DFT results

hexagonal ZnS (space group P6₃/mmc) was studied in MACE-MPA-0 (machine-learned potential), where its mean atomic volume equals 16.6 Å³ per atom. Measurements on ZnS (4-layer polytype, P63mc) find a volume of 19.81 Å³/atom (diffraction).

Within DFT-r2SCAN, Tl2TeI6 (space group Fm-3m) is found to have a mean atomic volume of 42.8 Å³ per atom. Measurements on Tl2TeI6 (P21/c) find a volume of 40.12 Å³/atom (diffraction).

rhombohedral AgAl (space group R-3m) was studied in DFT-r2SCAN, where its mean atomic volume equals 16.4 Å³ per atom.

epsilon-ZrH₂ was studied in SevenNet-l3i5 (machine-learned potential), where its mean atomic volume equals 9.3 Å³ per atom. As measured, it has a volume of 9.25 Å³/atom (diffraction).

Within DFT-PBEsol, wurtzite SiC (+0.75% (10-10) biaxial strain) is found to have a mean atomic volume of 10.5 Å³ per atom. In experiments on unstrained SiC (P63mc), the volume is 10.34 Å³/atom (diffraction).

rhombohedral Co₄NiSi₁₀ (space group R-3m) (-4.5% (10-10) biaxial strain) was studied in DFT-PBE, where its mean atomic volume equals 12.3 Å³ per atom.

orthorhombic HfZrO₄ (space group Cmmm) was studied in SevenNet-0 (machine-learned potential), where its mean atomic volume equals 13.0 Å³ per atom.

Within PET-MAD-S 1.6+D3(BJ) (machine-learned potential), monoclinic InS (space group C2/m) is found to have a mean atomic volume of 22.9 Å³ per atom. As measured, InS (Pnnm) has a volume of 23.29 Å³/atom (diffraction).

Within PET-OMat-S (machine-learned potential), orthorhombic Zr₄CN₃ (space group Pmmm) (at a pressure of 3 GPa) is found to have a mean atomic volume of 12.2 Å³ per atom.

rutile HfO2 (space group P42/mnm) was studied in DFT (LDA), where its mean atomic volume equals 12.1 Å³ per atom. Measurements on HfO2 (P21/c) find a volume of 11.53 Å³/atom (diffraction).

Within optB86b-vdW, hexagonal GeC (space group P6₃/mmc) is found to have a mean atomic volume of 17.9 Å³ per atom.

Within DFT-PBEsol, LaTiAl2O6 (space group P4/nbm) is found to have a mean atomic volume of 10.1 Å³ per atom.

Within DFT-PBEsol, orthorhombic WTiO₄ (space group Cmmm) (+1.6% [010] uniaxial strain) is found to have a mean atomic volume of 10.9 Å³ per atom.

orthorhombic Y₂CoOsO₇ (space group Imma) was studied in PBE+U, where its mean atomic volume equals 12.1 Å³ per atom.

orthorhombic RbPbI₂Br (space group Pmmm) was studied in DFT-PBEsol, where its mean atomic volume equals 43.1 Å³ per atom.

Zr2WTiSi4 (space group Pm) (-2.4% uniaxial strain along [100]) was studied in DFT-r2SCAN, where its mean atomic volume equals 15.8 Å³ per atom.

rhombohedral ScYAl₂O₆ (space group R3) was studied in MACE-MPA-0 (machine-learned potential), where its mean atomic volume equals 10.3 Å³ per atom.

Within r2SCAN+rVV10, ZnO is found to have a mean atomic volume of 11.7 Å³ per atom. Experiment gives it a volume of 11.90 Å³/atom (293 K, diffraction).

Within Stillinger-Weber (force field), orthorhombic CdHgZnSe₃ (space group C222) is found to have a mean atomic volume of 26.1 Å³ per atom.

Within PET-OMAD-S+D3(BJ) (machine-learned potential), trigonal Hg₂SSe (space group P3m1) is found to have a mean atomic volume of 26.2 Å³ per atom.

Within AM05, cubic Mg₂Ge is found to have a mean atomic volume of 21.6 Å³ per atom.

Within rigid-ion Morse (force field), hexagonal SnSiO₄ (space group P6₃) (-2% (0001) biaxial strain) is found to have a mean atomic volume of 21.9 Å³ per atom.

orthorhombic W₂MoO₉ (space group Cmmm) (+1% (010) biaxial strain) was studied in DFT-PBE, where its mean atomic volume equals 15.5 Å³ per atom.

Within AM05, hcp Hf (space group P6₃/mmc) is found to have a mean atomic volume of 21.6 Å³ per atom. As measured, it has a volume of 22.35 Å³/atom (diffraction).

hexagonal LaNiLi (space group P-62m) (-2.4% [0001] uniaxial strain) was studied in PET-MAD-S 1.6 (machine-learned potential), where its mean atomic volume equals 20.1 Å³ per atom.

HfSiC2 (space group P3m1) was studied in MACE-MPA-0 (machine-learned potential), where its mean atomic volume equals 13.3 Å³ per atom.

Within PET-OMAD-S (machine-learned potential), orthorhombic NbTi₃C₂Si₂ (space group Pmm2) is found to have a mean atomic volume of 13.5 Å³ per atom.

Within DFT-PBE, monoclinic Na₂CO₃ (+1.2% (100) biaxial strain) is found to have a mean atomic volume of 12.2 Å³ per atom. Experimentally, unstrained Na2CO3 (C2/m) has a volume of 11.39 Å³/atom (110 K, diffraction).

tetragonal VMo₄Si₃ (space group I4/mcm) was studied in DFT-PBE, where its mean atomic volume equals 14.1 Å³ per atom.

monoclinic RuRh (space group P2/m) was studied in DFT-PBE, where its mean atomic volume equals 13.9 Å³ per atom.

tetragonal RbGdTa₂O₇ (space group P4/mmm) was studied in PBE+U, where its mean atomic volume equals 15.5 Å³ per atom.

MgZrBi2 (space group R-3m) (+0.5% uniaxial strain along [0001]) was studied in MACE-MPA-0 (machine-learned potential), where its mean atomic volume equals 27.5 Å³ per atom.